First-principles data

| compound | space group | case | method | atomic volume [Å³/atom] | experimental value |
|---|---|---|---|---|---|
| Hf2Ni2GeSi3 | Pm | +1% uniaxial strain along [100] | DFT (PBE) | 16.5 | - |
| 2H-silicon carbide | P6_3mc | (0001)-plane biaxial strain: -1% | GFN1-xTB (tight binding) | 11.1 | unstrained SiC (P63mc): volume 10.34 Å³/atom (diffraction) |
| β-nickel monoaluminide | - | - | DFT (PBEsol) | 11.8 | volume 11.96 Å³/atom (diffraction) |
| N3 Nb1 V2 | P-6 | - | DFT-LDA | 9.6 | - |